Task: estimate the optB86b-vdW result for tetragonal TaMoC₂ in P4/mmm.
Answer: formation energy -0.3 eV per atom

Task: estimate the DFT (PBEsol) result for trigonal Al₃As₂Sb in P3m1.
Answer: volume 25 Å³ per atom

Q: What does PET-MAD-S 1.6 (machine-learned potential) give for trigonal KInBr₂ in P-3m1?
A: The lowest optical phonon at the zone centre (negative if imaginary) is 30.26 cm⁻¹.

Q: What does rVV10 give for cubic TaN (remark: doubtful)?
A: The density of states within about 0.2 eV of the Fermi level is 0.398 states/eV per atom.

Task: estimate the DFT (PBEsol) result for AuCu3-type ScIn3 in Pm-3m (-3.6% uniaxial strain along [111], other dimensions held).
Answer: mean distance to the nearest neighbour 3.075 Å, shortest distance from In to its first shell of neighbours 3.075 Å and longest distance from In to its first shell of neighbours 3.150 Å

Q: What does PET-OMat-S (machine-learned potential) give for trigonal CdZn₃S₃Se in P3m1 (+4.5% biaxial strain in the (0001) plane, other dimensions held) (remark: without LO-TO splitting)?
A: The highest zone-center phonon is 295 cm⁻¹.

Task: estimate the LAK result for monoclinic Ge₂Si₃ in C2/m (+2.4% biaxial strain in the (001) plane).
Answer: calculated smallest direct gap 1.143 eV

Task: estimate the DFT (r2SCAN) result for monoclinic FeReO₄ in C2/m.
Answer: largest spin moment on one atom 3.970 μB

Q: What does DFT (PBE) give for cubic Co₃NiAl₄ in Im-3m?
A: The magnetic moment is 0.1 μB per atom.

Q: What does DFT (PBE) give for tetragonal Zr₅MnSb₉ in P4/n?
A: The lattice constant a is 9.032 Å and the lattice constant c is 8.710 Å.

Q: What does PBEsol+U give for rhombohedral Y₂SnTiO₆ in R32?
A: The hole mass (harmonic mean over directions) is 2.264 m_e.

Q: What does DFT (r2SCAN) give for YAlO3 in Pnma?
A: The energy relative to the Pm-3m structure is -119.6 meV/atom.

Task: estimate the DFT-LDA result for rhombohedral CuZn in R-3m.
Answer: volume 12 Å³ per atom
As measured, CuZn (Pm-3m) has a volume of 12.77 Å³/atom (diffraction).

Task: estimate the DFT (PBE) result for La3AgSiS7 in P63 (-1.5% biaxial strain in the (0001) plane, other dimensions held).
Answer: energy relative to the unstrained cell 4.823 meV/atom and mean in-plane stress, positive in tension -2.173 GPa

Q: What does DFT (PBEsol) give for a two-dimensional (2D) nanosheet of WS₂?
A: The ionization energy is 5.7 eV.

Task: estimate the DFT (PBEsol) result for wurtzite InN.
Answer: lowest optical phonon at the zone centre (negative if imaginary) 82.54 cm⁻¹